Computed values

Calculations on As(P) (5-fold site) in La₂Ir₄CuP₃ in P4̄m2, no. 115 (1 in 9) with r2SCAN yield a ΔE_sub of 0.57 eV.
Calculations on the (010) surface of WRh2Co in Ama2 (9.2 Å film) with BEEF-vdW (remark: doubtful) yield an electron work function of 5.06 eV.
Calculations on PtIn₂ in Fm3̄m, no. 225 with N12 yield a V/N of 21.7 Å3/atom. Measurements on it find a volume of 21.37 Å³/atom (diffraction).
Calculations on a (110) surface slab of Ti₄RhAg (about 8 Å thick) with r2SCAN (remark: doubtful: the cells may be in different spin or electronic states, so their differences needn't come from the stated change) yield a density of electronic states g(E) within roughly 0.2 eV on either side of the Fermi level of 1.122 states/eV per atom.
With PBEsol, we obtain for Ti₂CAs in R3̄m, no. 166 a computed energy band gap of 0.00 eV.
With r2SCAN, we obtain for Mo(Ti) in TiNbSi in P31m, no. 157 (1 in 9) an a-axis lattice constant of 6.814 Å, a cell length c of 3.534 Å, a ⟨d⟩ from the doped site to its 12 NNs of 2.830 Å and a per-atom volume change ΔV/V_0 of -0.281 %.
With PBEsol, we obtain for the (100) surface of TiRhSi in Pnma (12.4 Å film) an electron work function of 3.49 eV.
Calculations on B-type Sc2O3 in C2/m with HSE06 yield a computed maximum bandgap in the neighbourhood of the Fermi energy of 5.263 eV and a computed gap between the highest occupied and lowest unoccupied levels of 5.263 eV. As measured, Sc2O3 (Ia-3) has a band gap of 5.9 eV (single crystal).
With r2SCAN, we obtain for In2AlAs2Sb in Cm a computed maximum bandgap in the neighbourhood of the Fermi energy of 0.348 eV and a computed gap between the highest occupied and lowest unoccupied levels of 0.348 eV.
With vdW-DF3-opt2, we obtain for RbCl₃ in R3̄m, no. 166 a computed maximum bandgap in the neighbourhood of the Fermi energy of 2.352 eV and a computed gap between the highest occupied and lowest unoccupied levels of 2.352 eV.
With PET-MAD-S 1.6+D3(BJ) (machine-learned potential), we obtain for Ca₂CuAgTe₂F₂ in P4̄m2, no. 115 a V/N of 19.6 Å3/atom.
Calculations on the (11-20) surface of KRhSe2 in P-3m1 (9.6 Å film) with HSEsol yield an electron affinity of 3.21 eV.
With r2SCAN, we obtain for the (112̄0) surface plane of Ti₄SiC₂As in P6̄m2, no. 187 (6.2 Å film) an E_surf of 2.21 J/m^2.
Calculations on NbNi₂Al₃ in P4/mmm, no. 123 with PET-OMat-S (machine-learned potential) yield a V/N of 13.6 Å3/atom.
Calculations on Ge(Sb) (site 3 of 4) in Na₃InSb₂ in P2₁/c, no. 14 (1 in 16) with N12 (remark: doubtful) yield a total spin magnetic moment of the cell of 0.322 μB and a largest on-site spin moment of 0.049 μB.
Calculations on a (110) surface slab of MgF₂ (about 10 Å thick) with r2SCAN+D3(BJ)-ATM yield an electron affinity of 2.43 eV.
Calculations on CsRbAu₂S₄ in P4/m, no. 83 with HSE06 yield a computed energy band gap of 2.12 eV.
With vdW-DF3-opt2, we obtain for the (100) surface plane of YGeS in I4/mmm, no. 139 (7.5 Å film) a density of electronic states g(E) within roughly 0.2 eV on either side of the Fermi level of 0.474 states/eV per atom.
Calculations on the (100) surface plane of VCo₃Ni₄ in I4/mmm, no. 139 (6.9 Å film) with PBEsol (remark: doubtful) yield an E_surf of 2.88 J/m^2.
With HSE06, we obtain for a neutral Al-on-Yb antisite in YbAl2Ge2 in P-3m1 (30-atom cell, from the pure elements) (remark: doubtful: it includes the strain energy of another functional's geometry) an E_f of 3.07 eV.
With r2SCAN, we obtain for the (110) surface plane of full-Heusler CrCo₂Ge (4.0 Å film) (remark: doubtful) a density of electronic states g(E) within roughly 0.2 eV on either side of the Fermi level of 0.769 states/eV per atom, a spin polarization near E_F of 28.15 % and a largest on-site spin moment of 3.315 μB.
With r2SCAN, we obtain for a neutral N vacancy (next to 1 Hf and 5 Ti) in HfTi2N3 in P4/nmm (48-atom cell) a mean outward displacement of first-shell atoms from the defect site of 0.061 Å and a max. displacement of host atoms of 0.105 Å.
Calculations on the (100) surface plane of TaNb₃Mo in P1̄, no. 2 (10.3 Å film) with HSE06 (remark: doubtful: it includes the strain energy of another functional's geometry) yield an E_surf of 2.66 J/m^2.
With LDA, we obtain for Nᵢ[0] in GaAl₄B₃N₈ in Cm, no. 8 (48-atom cell) a computed maximum bandgap in the neighbourhood of the Fermi energy of 3.026 eV and a computed gap between the highest occupied and lowest unoccupied levels of 0.514 eV.
With PBEsol+D3, we obtain for Se(P) (site 2 of 2) in Hg₂Ge₂P₃As in C2, no. 5 (1 in 12) (remark: doubtful: it includes the strain energy of another functional's geometry) a ΔE_sub of 0.20 eV.
Calculations on the (110) surface plane of Fe₂Ni₃Cu in P4/mmm, no. 123 (5.3 Å film) with r2SCAN (remark: doubtful) yield a spin polarization near E_F of -75.44 %.
Calculations on the (101̄0) surface plane of V₃Mo₃Sb₂ in R32, no. 155 (6.1 Å film) with HSE06 yield an electron work function of 4.14 eV.
Calculations on the (100) surface plane of Cs₃Rb₂I₅ in C2/m, no. 12 (7.6 Å film) with r2SCAN yield an electron affinity of 1.55 eV.
With PBEsol, we obtain for Co2Cu5 in R-3m a magnetic moment per atom of 0.45 μB/atom.
With SevenNet-0 (machine-learned potential), we obtain for Ba₂Cu₂SO₃ in Fmmm, no. 69 a G_Hill of 39.75 GPa, an E_VRH of 102.4 GPa, a highest Gamma-point phonon wavenumber of the calculated cell of 515.3 cm^-1, a ν_VRH of 0.288, a v_L (polycrystal) of 4.870 km/s and a transverse wave speed c_T in a polycrystalline solid of 2.658 km/s.
With rev-vdW-DF2, we obtain for Pd(Sb)[0] (10-fold site) in Sr₃Pd₄Sb₄ in Pmmm, no. 47 (33-atom cell, from the pure elements) (remark: doubtful: it includes the strain energy of another functional's geometry) an E_f of 1.23 eV.
Calculations on the (110) surface plane of YScN₂ in I4₁/amd, no. 141 (9.9 Å film) with HSE06 yield a mean nearest-neighbour distance of 2.165 Å, an extent of the slab's atomic coordinates along the surface normal of 8.301 Å and a shortest interatomic contact of 2.084 Å.